Computed values

PBEsol+D3(BJ) gives tiemannite (mercury selenide) an atomic volume of 29 Å³/atom. As measured, it has a volume of 27.98 Å³/atom (diffraction).
DFT (PBEsol) predicts that the silver indium gallium sulfide Ag2InGaS4 (I-4) has a Voigt–Reuss–Hill shear modulus of 18.82 GPa, a Hill-averaged Young's modulus of 51.66 GPa, an elastic tensor component C11 of 84.00 GPa, an elastic tensor component C12 of 60.73 GPa and an elastic tensor component C13 of 59.67 GPa.
DFT (r2SCAN) predicts that Ti3MoAl8 intermetallic (Amm2) (-1.5% uniaxial strain along [100]) has a unit-cell parameter a of 7.769 Å, a cell length b of 3.907 Å, a c of 12.15 Å, a density ρ of 4.101 g/cc, a mean nearest-neighbour distance of 2.689 Å and a shortest Ti–neighbor distance in the first coordination shell of 2.689 Å.
DFT (r2SCAN) gives the niobium molybdenum oxide NbMoO5 (I4mm) a density of states within about 0.2 eV of the Fermi energy of 0.282 states/eV per atom.
DFT (PBEsol) predicts that the barium hafnium oxide Ba4HfO6 (R-3c) (+1% uniaxial strain along [0001]) has a unit-cell parameter a of 10.30 Å, a c of 12.97 Å, a density ρ of 6.890 g/cc, a mean nearest-neighbour distance of 2.348 Å, a shortest Hf–neighbor distance in the first coordination shell of 2.117 Å and a maximum first-shell bond length around hafnium of 2.117 Å.
PET-MAD-S 1.6 (machine-learned potential) predicts that ordered TiSi0.75Ge0.25 (P2/m) (-0.75% uniaxial strain along [100]) (remark: doubtful) has an E_strained − E_unstrained of 0.295 meV/atom and a stress along the uniaxial loading direction (positive for tension) of -0.795 GPa.
HSE06@PBE gives In2PAs (P-4m2) a computed lowest direct bandgap of 0.766 eV.
DFT (PBE) predicts that the barium strontium tin oxide BaSr2Sn3O9 (P4/mmm) (-3% biaxial strain in the (001) plane) has a hole effective mass (harmonic mean over directions) of 1.367 mₑ.